First-principles data

B1 NaCl
functional: GW (G₀W₀@LDA)
computed electronic band gap: 8.15 eV
experiment: band gap = 9.0 eV

ordered Sn₀.₅Ge₀.₅Se (space group R3̄m, no. 166), [11̄00] axis strained uniaxially by +1.5%
functional: PBEsol
computed electronic band gap: 0.00 eV

thortveitite-type Cd2As2O7 (space group C2/m), -0.75% biaxial strain in the (001) plane
functional: SCAN
computed electronic band gap: 1.99 eV

Ga (space group Cmce)
functional: RPBE
computed electronic band gap: 0.00 eV
experiment: band gap = 0 eV (a metal, no gap)

LiBiO₃ (space group R3̄c, no. 167), at 2.5 gigapascals
functional: PBE0@PBE
computed electronic band gap: 2.57 eV
experiment: LiBiO3 (Pccn) at ambient pressure: optical gap = 1.7 eV (diffuse reflectance)

In₆P₅As (space group C222, no. 21), (001) in-plane biaxial strain of +3%
functional: PBEsol
remark: doubtful: the gap is so narrow that the bands may be crossed or inverted
computed electronic band gap: 0.07 eV

TiAsCl (space group P3m1)
functional: HSE06
computed electronic band gap: 1.21 eV

TlGaTe₂ (space group I4/mcm, no. 140)
functional: PBE
computed electronic band gap: 0.51 eV
experiment: band gap = 0.84 eV (thermal gap from electrical transport)

ZnIn2Te4 (space group I-4), at 3 GPa
functional: PBE+D3(BJ)
computed electronic band gap: 0.84 eV
experiment: ZnIn2Te4 (I-4) at ambient pressure: band gap = 1.4 eV (roughly, a direct gap, at an unstated temperature, by optical absorption)

zinc blende ZnTe
functional: PBE0@PBE
computed electronic band gap: 2.90 eV
experiment: band gap = 2.26 eV (298 K)

ordered Ge₀.₁₂₅Si₀.₈₇₅C (space group P3m1, no. 156), [0001] axis strained uniaxially by +0.75%
functional: HSE06@PBE
computed electronic band gap: 2.87 eV

alpha-CaF₂, (001) in-plane biaxial strain of -1.2%
functional: GW (G₀W₀@PBE)
computed electronic band gap: 10.68 eV
experiment: unstrained CaF2 (Fm-3m): optical gap = 11.2 eV (VUV reflectance)

Ga₂AlPAs₂ (space group Imm2, no. 44)
functional: r²SCANh
computed electronic band gap: 2.12 eV

Mg₃ZnSi₂O₈ (space group R3̄m, no. 166), (0001) in-plane biaxial strain of +1.6%
functional: HSE06@PBE
computed electronic band gap: 5.11 eV

B4Ge (space group R-3m)
functional: revPBE
computed electronic band gap: 0.00 eV

Au₂AgIn₂ (space group P3m1, no. 156)
functional: r²SCAN+D3(BJ)
computed electronic band gap: 0.00 eV